According to GGA-PBEsol, CoFeO6Sb2 (space group R3) has an average volume per atom of 11.4 Å^3/atom.
At the GGA-PBEsol level, Ga3Nb (space group I4/mmm) shows an average volume per atom of 15.6 Å^3/atom. In experiments on Ga3Nb (I4/mmm), the volume is 15.65 Å³/atom (293 K, diffraction).
According to r²SCAN+rVV10, BSc3Tl (space group Pm-3m) (at 6 GPa) has an average volume per atom of 19.1 Å^3/atom. In experiments on BSc3Tl (Pm-3m) at ambient pressure, the volume is 18.47 Å³/atom (diffraction).
At the LDA level, SiGe (space group Pmma) shows an average volume per atom of 20.9 Å^3/atom.
According to PET-MAD-S 1.6 (machine-learned potential), N6Nb3Ta2Ti (space group P3m1) (+1.6% isotropic strain within the (0001) plane) has an average volume per atom of 11.0 Å^3/atom.
At the RPBE level, BeCo2Ge (space group Fm-3m) shows an average volume per atom of 10.6 Å^3/atom.
At the GGA-PBEsol level, Ga4Hf (space group Im-3m) shows an average volume per atom of 23.7 Å^3/atom.
At the PW91 level, AgC2KMo2 (space group P-6m2) shows an average volume per atom of 15.9 Å^3/atom.
At the EDIP (force field) level, 4H-CSi (space group P63mc) (-1.6% isotropic strain within the (11-20) plane) shows an average volume per atom of 10.1 Å^3/atom. Experimentally, unstrained CSi (R3m) has a volume of 10.36 Å³/atom (diffraction).
According to PBE+D3(BJ), ordered MoS1.5Se0.5 (space group P21/m) has an average volume per atom of 17.9 Å^3/atom.
At the r²SCAN level, AgAl3Cu2 (space group Fmm2) (+0.8% isotropic strain within the (001) plane) shows an average volume per atom of 14.8 Å^3/atom.
According to GGA-PBEsol, ordered ZnS0.5Se0.5 (space group R3m) has an average volume per atom of 20.8 Å^3/atom.
According to GGA-PBEsol, C14 Al2Hf (+1% isotropic strain within the (0001) plane) has an average volume per atom of 17.2 Å^3/atom.
At the GGA-PBEsol level, AlGaSi6Zr10 (space group P-31m) shows an average volume per atom of 18.0 Å^3/atom.
According to GGA-PBE, ordered AlP0.75Sb0.25 (space group Amm2) has an average volume per atom of 23.0 Å^3/atom.
According to PET-MAD-S 1.6+D3(BJ) (machine-learned potential), In4SSe2Te (space group R3m) has an average volume per atom of 29.9 Å^3/atom.